First-principles data

| Crystal | Symmetry | System | observed | Functional | Remark | Result |
|---|---|---|---|---|---|---|
| fluorite CdF2 | Fm-3m | at the lattice parameters of CaF2 | unstrained CdF2 (fluorite, Fm-3m): longitudinal speed of sound = 4.829 km/s (295 K, Hill average of single-crystal constants, ultrasonic pulse), transverse speed of sound = 2.274 km/s (295 K, Hill average of single-crystal constants, ultrasonic pulse), Debye temperature = 328.5 K (calorimetric) | SevenNet-0 (machine-learned potential) | - | longitudinal speed of sound in a polycrystal 4.237 km/s; transverse speed of sound in a polycrystal 1.728 km/s; elastic Debye temperature 241.6 K |
| rock-salt VN | Fm-3m | - | Debye temperature = 420 K (B1, calorimetric, computed per mole of metal atoms only, low-temperature specific heat) | MACE-MPA-0 (machine-learned potential) | - | longitudinal speed of sound in a polycrystal 8.060 km/s; transverse speed of sound in a polycrystal 3.832 km/s; elastic Debye temperature 630.7 K |
| cubic GeTiO4 | F-43m | - | - | PET-OMat-S (machine-learned potential) | - | longitudinal speed of sound in a polycrystal 7.567 km/s; transverse speed of sound in a polycrystal 3.128 km/s; elastic Debye temperature 369.8 K |
| cubic Al2Sr | Fd-3m | at the lattice parameters of BaAl2 | - | PBEsol | - | longitudinal speed of sound in a polycrystal 5.092 km/s; elastic Debye temperature 364.8 K |
| cubic MnNaF3 | Pm-3m | - | - | MACE-MPA-0 (machine-learned potential) | not the ground state | longitudinal speed of sound in a polycrystal 5.684 km/s; transverse speed of sound in a polycrystal 2.936 km/s; elastic Debye temperature 397.4 K |
| C15 CaAl2 | Fd-3m | - | - | PBEsol | - | longitudinal speed of sound in a polycrystal 6.925 km/s; transverse speed of sound in a polycrystal 4.254 km/s; elastic Debye temperature 507.2 K |
| cubic CdSe | Fm-3m | - | CdSe (P63mc): longitudinal speed of sound = 3.68 km/s (polycrystal, 295 K, ultrasonic pulse-echo), transverse speed of sound = 1.54 km/s (300 K), Debye temperature = 181.7 K (at 0 K) | PET-OMat-S (machine-learned potential) | - | longitudinal speed of sound in a polycrystal 3.902 km/s; transverse speed of sound in a polycrystal 2.120 km/s; elastic Debye temperature 245.0 K |
| zinc blende Si0.5Ge0.5 | - | - | - | PBEsol | - | longitudinal speed of sound in a polycrystal 6.329 km/s; transverse speed of sound in a polycrystal 3.822 km/s; elastic Debye temperature 454.2 K |